GW (G₀W₀@PBE) gives Au₇InO₄ in #12 a calculated smallest direct gap of 1.032 eV.
DFT (LDA) predicts that SnCdO₂ in #99 has a hole mass (harmonic mean over directions) of 0.753 m_e.
BLYP gives monoclinic zirconium oxide in #14 a calculated smallest direct gap of 3.761 eV. In the lab, it shows a smallest direct gap of 5.3 eV (monoclinic, electron energy loss spectroscopy).
PET-OMAD-S (machine-learned potential) gives MgPb₄Se₃Te₂ in #160 a bulk modulus of 47 GPa.
DFT (PBE) gives YLa₅O₉ in #156 ((11-20) biaxial strain, ε = -1.5%) a volume of 16.0 Å³/atom.
rev-vdW-DF2 predicts that CdSn3O4 in P4mm (on the lattice of MgSn3O4) has a mean distance to the nearest neighbour of 2.219 Å and a mean distance from the Cd site to its 4 nearest neighbours of 2.205 Å.
SevenNet-0 (machine-learned potential) gives Bi₄In₂Ca₃ in #58 (remark: without LO-TO splitting) a top optical phonon of 130 cm-1.
rVV10 predicts that GeBiGa3Te7 in P3m1 has a density of 6.370 g/cm³, a mean distance to the nearest neighbour of 2.920 Å, a lattice constant a of 4.223 Å, a lattice constant c of 23.36 Å and a mean distance from the Ga site to its 6 nearest neighbours of 2.969 Å.
DFT (PBEsol) predicts that cadmium(II) sulfide (CdS) in #63 (in the MnS lattice) has a calculated band gap of 0.77 eV. Experiment gives unstrained CdS (P63mc) a band gap of 2.58 eV (at 1.3 K).
rigid-ion Morse (force field) gives ordered Mg₀.₂₅Zn₀.₇₅O in #156 ((11-20) biaxial strain, ε = +1.2%) (remark: without LO-TO splitting) a top optical phonon of 672 cm-1.
DFT (r2SCAN) predicts that Zn₂Hg₂CdS₅ in #44 has a hole mass (harmonic mean over directions) of 0.317 m_e.
DFT (PBEsol) predicts that 2H-Si₀.₅Ge₀.₅ has a bulk modulus of 82 GPa.
DFT (PBE) predicts that Pt₃Fe₃ScP₄ in #38 (antiferromagnetic order between adjacent (001) planes) has a density of states within about 0.4 eV of the Fermi level of 0.541 states/eV per atom, a largest spin moment on one atom of 0.703 μB and an energy relative to the ferromagnetic start of 5.82 meV per Fe atom.
DFT (PBEsol) predicts that AlTaHfC in #164 has a density of states within about 0.2 eV of the Fermi level of 0.305 states/eV per atom.
MACE-MPA-0 (machine-learned potential) predicts that AlInO₃ in #160 has a bulk modulus of 178 GPa.
DFT (LDA) predicts that hexagonal tungsten mononitride in #187 has an elastic constant C13 of 299.5 GPa, an elastic constant C33 of 785.1 GPa, an elastic constant C44 of 135.7 GPa, a Poisson's ratio (Hill average) of 0.305, a longitudinal speed of sound in a polycrystal of 6.411 km/s and a transverse speed of sound in a polycrystal of 3.393 km/s.
MACE-MPA-0 (machine-learned potential) predicts that SnGe7 in P-43m has a lowest optical phonon at the zone centre (negative if imaginary) of 65.04 cm⁻¹.
DFT (LDA) gives SnTiSe₄ in #10 a density of states at the Fermi level of 0.293 states/eV per atom.
DFT (r2SCAN) predicts that AgYGe in #189 has a lattice constant a of 7.141 Å, a lattice constant c of 4.210 Å, a density of 7.218 g/cm³ and a mean distance to the nearest neighbour of 2.808 Å.
DFT (PBE) predicts that SiO2 in I-4 has a lattice constant a of 8.823 Å, a lattice constant c of 5.069 Å and a density of 2.023 g/cm³. In experiments on SiO2 (amorphous, fused quartz glass), the density is 2.2 g/cm³ (293 K).
DFT (PBE) predicts that NiFe7N2 in P4/mmm has a density of states within about 0.2 eV of the Fermi level of 0.921 states/eV per atom, a spin polarisation near the Fermi level of -51.78 % and a largest spin moment on one atom of 2.964 μB.
DFT (PBEsol) gives SnNbBa₂O₆ in #123 (pressurized to 10 GPa) a density of states within about 0.2 eV of the Fermi level of 0.301 states/eV per atom.
DFT (PBEsol) gives Ni₆CoMn in #123 a net moment of 1.13 μB/atom.
DFT (PBE) gives anatase titania in #141 a static permittivity of 59.4. Measurements on it find a static permittivity of 31 (anatase).